DFT results

Sr2CuCrO3S (space group P4/nmm) was studied in r2SCAN meta-GGA, where its net spin moment equals 0.4 μB/atom.
Within HSEsol, tetragonal intermetallic Fe5Co3PtNi(110) surface (space group P4mm) (5.8 Å film) is found to have a net spin moment of 2.2 μB/atom.
hexagonal intermetallic Co3PdNi2(11-20) surface (space group P-6m2) (3.8 Å film) was studied in HSE06 hybrid DFT, where its net spin moment equals 1.4 μB/atom.
Within r2SCAN meta-GGA, rhombohedral intermetallic CoNi3(11-20) surface (space group R-3m) (3.7 Å film) is found to have a net spin moment of 1.1 μB/atom.
Within SCAN+rVV10, B19 TiAu (space group Pmma) is found to have a net spin moment of 0.5 μB/atom.
Within r2SCAN+D3(BJ), a 2D slab of trigonal Li2UBr6 (lithium uranium bromide) (space group P-31c) (1 layer) (remark: not the ground state) is found to have a net spin moment of 0.2 μB/atom.
orthorhombic intermetallic Co6Ni3Cu(010) surface (space group Amm2) (12.3 Å film) was studied in HSE06 hybrid DFT, where its net spin moment equals 1.4 μB/atom.
tetragonal intermetallic Co3Ga (space group I4/mmm) was studied in DFT (PBEsol), where its net spin moment equals 0.9 μB/atom.
cubic intermetallic CrMn2Ni (space group Fm-3m) was studied in rMS-RPBEl (remark: doubtful), where its net spin moment equals 1.3 μB/atom.
tetragonal ScCo4Sb2 (scandium cobalt antimonide) (space group P42/mnm) was studied in BEEF-vdW, where its net spin moment equals 0.6 μB/atom.
Experimentally, Ni0.5Mn0.5Al (alloy, Pm-3m) has a saturation moment per atom of 0.385 μB (4 K, vibrating sample magnetometry). tetragonal intermetallic MnNiAl2 (space group P4/mmm) was studied in DFT (PBEsol), where its net spin moment equals 0.5 μB/atom.
The (100) surface of Fe3Ir (space group Pmmn) (4.0 Å film) was studied in optB88-vdW, where its net spin moment equals 1.9 μB/atom.
Within AM05, cubic intermetallic Sc2RuCo(110) surface (space group Fm-3m) (4.4 Å film) is found to have a net spin moment of 0.2 μB/atom.
Within r2SCAN meta-GGA, orthorhombic intermetallic TaVCo10Cu4 (space group Cmmm) (remark: doubtful) is found to have a net spin moment of 0.8 μB/atom.
Within r2SCAN+rVV10, orthorhombic intermetallic MgNi5(100) surface (space group Cmmm) (10.7 Å film) is found to have a net spin moment of 0.5 μB/atom.
Within HISS, the (010) surface of MnFeB2 (space group Amm2) (5.8 Å film) is found to have a net spin moment of 1.5 μB/atom.
Within HSE06 hybrid DFT, the (100) surface plane of orthorhombic Fe3N2 (iron nitride) (space group Pnma) (5.7 Å film) is found to have a net spin moment of 1.8 μB/atom.
Within r2SCAN meta-GGA, rhombohedral intermetallic Pt3Ni4(11-20) surface (space group R3m) (5.3 Å film) is found to have a net spin moment of 0.7 μB/atom.
WMo2Cr (space group F-43m) was studied in r2SCAN meta-GGA (remark: doubtful), where its net spin moment equals 0.1 μB/atom.
monoclinic Fe3Si4 (iron silicide) (space group C2/m) was studied in LDA+SOC, where its net spin moment equals 0.3 μB/atom.
Within r2SCAN meta-GGA, the (010) surface plane of monoclinic Mn2Al3Si2 (manganese aluminum silicide) (space group Cm) (6.0 Å film) (remark: doubtful) is found to have a net spin moment of 0.3 μB/atom.
A (110) film of K2CuO2 (about 11 Å thick (on the ordered crystal's own axes), with Ni for the outermost Cu) was studied in DFT (PBEsol), where its net spin moment equals 0.3 μB/atom.
tetragonal GdCo2B2C(100) surface (space group I4/mmm) (5.3 Å film) was studied in DFT (PBEsol), where its net spin moment equals 1.2 μB/atom.
The (010) surface plane of orthorhombic WCrO4 (tungsten chromium oxide) (space group Cmmm) (13.4 Å film) was studied in r2SCAN meta-GGA (remark: not the ground state), where its net spin moment equals 0.6 μB/atom.
tetragonal intermetallic Fe5Pt4Pd(110) surface (space group P4/mmm) (7.6 Å film) was studied in DFT (PBEsol), where its net spin moment equals 1.7 μB/atom.
monoclinic HfVS2Se2 (space group Pm) was studied in vdW-DF2, where its net spin moment equals 0.2 μB/atom.
A 2D slab of monoclinic Mg2MnCl6 (magnesium manganese chloride) (space group C2/m) (1 layer) was studied in HSE06 hybrid DFT, where its net spin moment equals 0.6 μB/atom.
The (100) surface of Fe3S (space group I-4) (8.9 Å film) was studied in GAM, where its net spin moment equals 2.0 μB/atom.
tetragonal NiPO4 (space group I41md) was studied in r2SCAN meta-GGA, where its net spin moment equals 0.2 μB/atom.
tetragonal intermetallic Co3Pt5 (space group P4/mmm) was studied in HSE06 hybrid DFT (remark: doubtful: the cells may be in different spin or electronic states, so their differences needn't come from the stated change), where its net spin moment equals 1.0 μB/atom.
monoclinic intermetallic MnPd4Pt (space group C2/m) was studied in r2SCAN meta-GGA (remark: not the ground state), where its net spin moment equals 0.9 μB/atom.
Within HISS, orthorhombic Fe2Co5Ge (iron cobalt germanide) (space group Pbam) is found to have a net spin moment of 1.9 μB/atom.